DFT results

At the MACE-MPA-0 (machine-learned potential) level, TiTaNbC₃ (I4mm) (-0.5% uniaxial strain along [110]) shows an energy difference ΔE with respect to the unstrained lattice of 0.536 meV per atom and an applied uniaxial stress (σ > 0 for tension) of -3.163 GPa.
At the DFT-PBEsol level, In2Ga2AlP5 (Cm) (-1% biaxial strain in the (010) plane) shows a distance from P to its farthest first-shell neighbor of 2.531 Å and a relative change in the (010) interplanar spacing of 0.671 %.
At the WC level, Mg₂PtAg (P4/mmm) shows a DOS within ~0.2 eV of E_F of 0.331 states/eV per atom and an avg. Fermi velocity v_F of 7.946 10⁵ m/s.
Experiment gives Fe (body-centered cubic, Im-3m) a bulk modulus of 166.4 GPa (ultrasonic). At the MACE-MPA-0 (machine-learned potential) level, Fe (Fm3̄m) shows a bulk modulus B_0 of 64 GPa.
Experimentally, InP (P63mc) has a band gap of 1.42 eV (nanostructure, 300 K, photoluminescence). At the DFT-PBE level, wurtzite InP (P6₃mc) shows a computed smallest valence-to-conduction band gap at the same k-point of 0.503 eV.
At the DFT-PBE level, ZrSi5N8 (Pm) shows a cell volume per atom of 11.7 Å^3/atom.
According to DFT-PBE, FeAu₂Ni (P4/mmm) (remark: not the ground state) has a net magnetic moment μ of 0.94 Bohr magnetons per atom.
Experimentally, Al2Au (fcc, Fm-3m) at ambient pressure has a density of 7.71 g/cm³ (X-ray density from lattice constant). At the DFT-PBEsol level, Al₂Au (I4/mcm) (at 9 GPa) shows an a-axis length of 6.066 Å, a lattice parameter c of 5.232 Å, a crystallographic density D_x of 8.657 g/cm3, a ⟨d_NN⟩ of 2.581 Å and an average distance from the Au site to its 10 nearest neighbors of 2.648 Å.
According to revPBE, RbLiTa₂O₆ (Amm2) (-3% biaxial strain in the (001) plane, other dimensions held) has a computed smallest valence-to-conduction band gap at the same k-point of 3.131 eV.
According to DFT-PBEsol, TiMoRu₃Co₃ (P4mm) (at 4 GPa) has a DOS within ~0.2 eV of E_F of 1.116 states/eV per atom.
At the DFT-r2SCAN level, Ba₄InNbO₈ (C2/m) (+3% biaxial strain in the (100) plane, other dimensions held) shows an energy difference ΔE with respect to the unstrained lattice of 20.21 meV per atom and a mean in-plane stress (negative in compression) of 6.334 GPa.
According to PW91, HfTaN₂ (P6̄m2) (remark: doubtful) has an avg. Fermi velocity v_F of 4.800 10⁵ m/s.